formula, symmetry, case, observed, theory, remark, result
dititanium carbide (Ti₂C), P4₂/nnm, nonmagnetic calculation, -, DFT-r2SCAN, -, cell volume per atom 13.7 Å³/atom
Hf₂Mn₄Al₃C₃, Cmcm, -, -, DFT-r2SCAN, -, cell volume per atom 12.5 Å³/atom
BaCrSb, P4/nmm, -, -, r2SCAN+rVV10, -, formation energy from the elements -0.71 eV per atom
LiCuMnGeO₄, I-4, start: HSE06, -, G0W0@HSE06, -, "QP energy gap E_g from HSE06-based G0W0 2.19 eV; smallest same-spin direct gap from G0W0 on top of HSE06 2.36 eV; CBM exchange splitting (G0W0, HSE06 starting point) 0.00 eV; VBM spin splitting (G0W0, HSE06 starting point) 0.00 eV"
CoIr₂S₅, C2/c, -, -, r2SCAN+rVV10, the magnetic order is undecided, maximum on-site magnetic moment 1.35 μB; saturation magnetization 0.09 T; spin polarization ratio at the Fermi energy (absolute value) 91 %; energy by which FM order is favored over the best competing order 3 meV per magnetic atom
TcTe₂O₆ (112), I4cm, -, -, DFT-r2SCAN, may be polar, surface energy γ 0.71 J m-2
aluminium orthophosphate (AlPO₄), P222₁, -, -, DD-RSH-CAM, -, calculated DD-RSH-CAM minimum direct gap minus fundamental gap 0.00 eV
Fe₄VSe₅, C222₁, -, -, r2SCAN+rVV10, -, cell volume per atom 17.7 Å³/atom
tetragonal barium metatitanate (100), P4mm, -, -, DFT-r2SCAN, -, surface energy γ 1.18 J m-2
Sc3MoN4, P2/c, -, -, DFT-HSE06, -, calculated E_gap 1.28 eV
Ag₂CdGeTe₄, I-4, -, -, r2SCAN+rVV10, -, crystallographic density D_x 5.97 g cm⁻³; energy relative to competing phases 6 meV/atom; cohesive energy E_c 2.89 eV per atom
CaCo₂P₂, P-3m1, -, -, DFT-r2SCAN, -, modulus of rigidity 61 GPa; elastic modulus (E) 156 GPa
Zr3Si, I-4, no spin, "Zr3Si (P42/n): formation enthalpy -52 kcal/mol (single crystal, 298.15 K)", DFT-r2SCAN, -, formation energy from the elements -0.57 eV per atom
CdIn2GeAs4, I-42m, -, -, r2SCAN+rVV10, -, "mean linear thermal expansion coefficient at 300 K within the full quasi-harmonic approximation (r2SCAN) 5.8 ppm/K; proportion of the positive part of the thermal expansion coefficient α at 300 K cancelled by phonons with Grüneisen parameter γ < 0, from the r2SCAN functional 21 %"
Zr₂WN₄, Fd-3m, -, -, DFT-r2SCAN, -, formation energy from the elements -1.23 eV per atom
In₃As₄F₉, R-3m, -, -, r2SCAN+rVV10, -, crystallographic density D_x 3.92 g cm⁻³; energy relative to competing phases 232 meV/atom; cohesive energy E_c 3.66 eV per atom
TlFeO(CO₃), Pca2₁, -, -, DFT-HSE06, -, formation energy from the elements -1.39 eV per atom
half-Heusler LiMnAs, -, -, LiMnAs (P4/nmm): volume 18.72 Å³/atom (diffraction), r2SCAN+rVV10, -, cell volume per atom 17.8 Å³/atom
NaNi₄O₈, C2/m, -, -, DFT-r2SCAN, -, formation energy from the elements -1.09 eV per atom
Cu₅ScO₄, Pmma, -, -, DFT-r2SCAN, -, calculated minimum direct energy gap 0.79 eV
Sc2GeS5, P63/mmc, -, -, r2SCAN+rVV10, -, cell volume per atom 22.4 Å³/atom
iron monosilicide (FeSi), P2₁/c, (10-4) surface plane, -, DFT-r2SCAN, -, electron work function 4.57 eV
barium titanium trisulfide (BaTiS₃), Pnma, (010) surface plane, -, DFT-r2SCAN, -, surface energy γ 0.40 J m-2
CoCrN2, P-4m2, -, -, DFT-PBEsol, -, cell volume per atom 9.6 Å³/atom